alpha-quartz SiO2 in P3221, -3% uniaxial strain along [1-100] by r²SCAN+D3(BJ) → theoretical minimum direct energy gap 6.830 eV; vs experiment: unstrained SiO2 (P42/mnm): optical gap = 8.75 eV (single crystal, 290 K, optical absorption threshold)
YTaBr2Cl6 in P1, +1% uniaxial strain along [001] by HSE06@PBE → theoretical minimum direct energy gap 3.087 eV
ZrHfO₄ in No. 65, uniaxial strain ∥ [001]: -1.6% by HSE06@PBE → theoretical minimum direct energy gap 5.593 eV
rhombohedral KNbO3 in R3m by HSE06@PBE → theoretical minimum direct energy gap 4.846 eV
Sn₂GeSiO₈ in No. 47 by HSE06@PBE → theoretical minimum direct energy gap 2.719 eV
VBiNa₂O₆ in No. 146, constrained to the Na₂BiNbO₆ lattice by HSE06 hybrid DFT → theoretical minimum direct energy gap 2.076 eV
PbFCl-type BaFCl by DFT-LDA → theoretical minimum direct energy gap 5.073 eV
Sb2Se2Te in R-3m, +2% biaxial strain in the (0001) plane by HSE06@PBE → theoretical minimum direct energy gap 0.415 eV